compound & symmetry & case & functional & remark & result & experiment \\
\hline
AlHfN3Zr & P3m1, trigonal & - & LDA & - & cell volume per atom 10.3 Å³/atom & - \\
rhodochrosite (manganese carbonate) & R-3c, rhombohedral & - & PBE+U & - & largest on-site spin moment 4.616 μB & ordered moment = 5 μB (calcite, for Mn) \\
ZrS3 (zirconium trisulfide) & P2_1/m, monoclinic & (001) biaxial strain, ε = +1% & r²SCAN+D3(BJ) & - & cell volume per atom 21.1 Å³/atom & - \\
PtPdTe4 & P2/m & - & PET-MAD-S 1.6 (machine-learned potential) & - & Voigt–Reuss–Hill shear modulus 22.80 GPa; Hill-averaged Young's modulus 57.25 GPa; Hill-averaged Poisson ratio 0.255; longitudinal wave speed c_L in a polycrystal 2.825 km s⁻¹; transverse sound velocity v_t of the polycrystalline aggregate 1.619 km s⁻¹; Debye temperature Θ_D from the average sound velocity 181.2 K & - \\
cubic perovskite yttrium orthoaluminate & Pm-3m, cubic & at 2.5 GPa & MACE-MPA-0 (machine-learned potential) & - & cell volume per atom 10.1 Å³/atom & YAlO3 (P63/mmc) at ambient pressure: volume = 12.34 Å³/atom (diffraction) \\
γ-nickel & - & - & r²SCAN & - & second-order elastic constant C12 171.8 GPa; second-order elastic constant C44 147.6 GPa; largest on-site spin moment 0.821 μB; Hill-averaged Poisson ratio 0.286; longitudinal wave speed c_L in a polycrystal 6.264 km s⁻¹; transverse sound velocity v_t of the polycrystalline aggregate 3.430 km s⁻¹ & C12 = 150 GPa (rounded values), C44 = 124.2 GPa (fcc), ordered moment = 0.6 μB (fcc, for Ni, 0 K, neutron diffraction), Poisson's ratio = 0.312 (293 K, unmagnetised, soft), longitudinal speed of sound = 6040 m/s, or 6.04 km/s (298 K), transverse speed of sound = 3 km/s (isotropic) \\
ordered ScIn0.5Ga0.5O3 & P-3m1, trigonal & - & PBEsol & - & cell volume per atom 12.1 Å³/atom & - \\
VMoSeTe3 & P3m1 & - & rev-vdW-DF2 & - & cell volume per atom 23.9 Å³/atom & - \\
O4SbTa & Pmn2_1, orthorhombic & - & PBEsol & doubtful & hole eff. mass (directional harmonic avg.) 1.950 m₀ & - \\
BaMnPBi & I4/mmm & - & PBE & - & Debye temperature Θ_D from the average sound velocity 226.9 K & - \\
Co2K4O5Rb2 & P4_2/mnm, tetragonal & - & PBE+U & - & largest on-site spin moment 2.510 μB & - \\
Li2FeO3 & C2/m & - & vdW-DF & doubtful: the average over energy may be far from the value at the Fermi level itself, and can even change the other way & spin polarisation near the Fermi level -99.84 % & - \\
Co9HfTaTi & P4mm, tetragonal & - & SevenNet-0 (machine-learned potential) & - & Voigt–Reuss–Hill shear modulus 51.79 GPa; Hill-averaged Young's modulus 141.7 GPa; second-order elastic constant C11 217.5 GPa; second-order elastic constant C12 157.6 GPa; second-order elastic constant C13 161.6 GPa; second-order elastic constant C33 214.4 GPa & - \\
CuRu2Ti & P4/mmm, tetragonal & - & PBEsol & - & cell volume per atom 13.3 Å³/atom & - \\
CuAu-ordered silver indium selenide & - & (110) biaxial strain, ε = -1.5% & PBEsol & - & out-of-plane strain normal to (110) 2.292 % & - \\
ordered Zr0.5Ti0.5SSe & P3m1, trigonal & under biaxial strain of -4.5% in the (0001) plane, other dimensions fixed & PBE+D3(BJ) & without LO-TO splitting & highest Γ-point phonon frequency 380 cm⁻¹ & - \\
AlVO4 & P-421m & - & PBE & - & theoretical E_g^dir 1.048 eV & - \\
rock-salt scandium nitride & - & - & PBE & - & cell volume per atom 11.5 Å³/atom & volume = 10.94 Å³/atom (diffraction) \\
GePdPtSi & Pm, monoclinic & at the lattice parameters of NiPtGeSi & PBE & - & average nearest-neighbor distance 2.425 angstrom; mean distance between the palladium site and the 10 closest atoms 2.651 angstrom & - \\
In2Ge2O7 & Fd-3m & at 2 GPa & r²SCAN+D3(BJ) & - & electron band mass 0.23 m₀ & - \\
ordered CuSe0.5Te0.5 & P-6m2, hexagonal & uniaxial strain ε = -1.6% along [0001] & PBEsol & - & mean transverse strain ε_trans 0.577 % & - \\
In2N4ScY & R-3m, rhombohedral & ordered, space group R-3m, 0% unlike pairs & PET-MAD-S 1.6 (machine-learned potential) & - & formation enthalpy -1.01 eV per atom & - \\
TiZrGe & Cmcm & -2.4% biaxial strain in the (001) plane & PBEsol & - & DOS(E_F) 1.218 states/eV per atom; E_strain 18.69 meV atom⁻¹; ⟨σ_∥⟩ (tension positive) -7.128 GPa & - \\
AlFe4LiSe8 & F-43m, cubic & at the lattice parameters of LiAlCo4Se8 & WC & - & net magnetization 0.30 Bohr magnetons per atom & - \\